| Crystal | Space group | Case | Method | Remark | Result | experiment |
|---|---|---|---|---|---|---|
| rhombohedral GaBAs2 | #160 | - | PBEsol | - | formation enthalpy 0.06 eV atom⁻¹ | - |
| pseudobrookite Ti2MgO5 | - | (001) facet, 10.1 Å thick film | HSE06 | - | computed smallest direct gap 4.248 eV | bulk Ti2MgO5 (Cmcm): band gap = 3.6 eV (298 K) |
| Ga2In2SeS3 | - | sheet | PBEsol | - | electron effective mass m* 0.21 m_e | - |
| trigonal MoSeS | #164 | antimony replacing selenium (Sb_Se) (site 1 of 2), 8.33% Sb-doped | rev-vdW-DF2 | doubtful: the moment doesn't fit the electron count, so bands are partly filled on this k-mesh | cell spin magnetic moment 0.621 μ_B; largest local magnetic moment (spin contribution) 0.092 μ_B | - |
| TaWSe4 | P-6m2 | - | TPSS | - | average DOS within approximately ±0.4 eV of the Fermi level 0.366 states/eV per atom | - |
| rhombohedral SnCaLa2O6 | #148 | antimony replacing tin (Sb_Sn), 1-in-4 replacement | PBE | - | energy of substitution 1.82 eV | - |
| C | - | N substituting for C in a sheet, 1 in 32 | PBEsol | - | workfunction 3.66 eV | - |
| rhombohedral Zn5CdO6 | #146 | neutral oxygen vacancy (V_O) (site 1 of 4), pure-element reservoirs, 24-atom supercell | SevenNet-l3i5 (machine-learned potential) | - | defect formation enthalpy ΔHf 4.24 eV | - |
| monoclinic Sn4CuAu3 | #12 | (100) facet, 16.1 Å thick film | PBEsol | - | average DOS within approximately ±0.2 eV of the Fermi level 0.443 states/eV per atom | - |
| monoclinic NiPdSi2 | #11 | (110) facet, 8.6 Å thick film | LDA | doubtful: it includes the strain energy of another functional's geometry | surface formation energy 1.87 J/m² | - |
| rhombohedral AlBAs2 | #160 | (11-20) facet, 3.7 Å thick film | PBE | - | surface formation energy 0.41 J/m² | - |
| MgZn4O5 | I4/mmm | (110) surface, 8.5 Å film | r²SCAN+D3(BJ)-ATM | - | ionization potential 5.08 eV | - |
| rhombohedral SnTiCa2O6 | #146 | - | PBEsol | - | bulk modulus K 139 GPa | - |
| body-centered cubic Au | - | (110) facet, 4.7 Å thick film | PBE | - | workfunction 5.35 eV | Au (Fm-3m): work function = 5.16 eV ((110) face) |
| monoclinic AlTi2Si2Ge | #5 | - | r2SCAN | - | V/N 15.0 Å³ per atom | - |
| HfTiCo2Sb2 | R3m | (11-20) surface, 6.3 Å film | PBEsol | - | mean nearest-neighbour distance 2.466 Å; geometric slab thickness excluding atomic radii 4.534 Å; shortest interatomic distance d_min 2.311 Å | - |
| Bi2Br5Cl | - | sheet | LAK | doubtful | electron affinity (EA) 4.21 eV | - |
| Li2AgP | P63/mmc | (0001) surface, 3.8 Å film | r2SCAN | - | ionization potential 1.90 eV | - |
| rocksalt NaCl | - | (001) facet, 14.0 Å thick film | LDA | - | electron affinity (EA) 1.36 eV | NaCl (Fm-3m): electron affinity = 0.8 eV (published photoelectric threshold minus luminescence-excitation gap) |
| monoclinic PtSnS2Se2 | #10 | sheet, 2L | optB86b-vdW | - | electron affinity (EA) 4.86 eV | - |
| monoclinic NbTaScYO8 | #3 | - | PBE | - | directionally averaged hole effective mass (harmonic mean) 2.312 m_e | - |
| trigonal PtSnSSe3 | #156 | bismuth replacing sulfur (Bi_S), 1-in-4 replacement | PBE+D3(BJ) | doubtful | average DOS within approximately ±0.4 eV of the Fermi level 0.250 states/eV per atom | - |
| R8 Ge | - | substitutional boron impurity (B_Ge) (site 2 of 2), 1-in-32 replacement | r²SCAN+SOC | doubtful: it includes the strain energy of another functional's geometry | energy of substitution 1.33 eV | - |
| tetragonal WMoSi4 | #129 | (100) facet, 9.7 Å thick film | PBE | - | mean nearest-neighbour distance 2.572 Å; geometric slab thickness excluding atomic radii 7.998 Å; shortest interatomic distance d_min 2.520 Å | - |
| orthorhombic Sn2SSe | #26 | sheet, 2L | LDA | doubtful | electron affinity (EA) 3.86 eV | - |
| orthorhombic Cu3BrI2 | #44 | (100) facet, 4.2 Å thick film | HSE06 | - | computed smallest direct gap 3.217 eV | - |
| Ga6PAs2Sb3 | Pm | - | PBE | - | mean nearest-neighbour (NN) distance of gallium for a coordination number of 4 2.576 Å | - |
| triclinic TaScO4 | #2 | (010) facet, 5.1 Å thick film | HSE06 | - | computed VBM–CBM gap 3.59 eV | - |
| NiAs-type NiBi | P63/mmc | - | PBEsol | - | average DOS within approximately ±0.2 eV of the Fermi level 0.631 states/eV per atom | - |
| cubic Ge3N4 | #220 | - | HSEsol | - | computed VBM–CBM gap 3.32 eV | - |
| orthorhombic BiYbSb | #38 | - | PBE | - | V/N 28.8 Å³ per atom | - |
| MnO | - | (110) film, thickness ~9 Å, Cd replacing the outermost Mn atoms | PBEsol | - | workfunction 4.48 eV | - |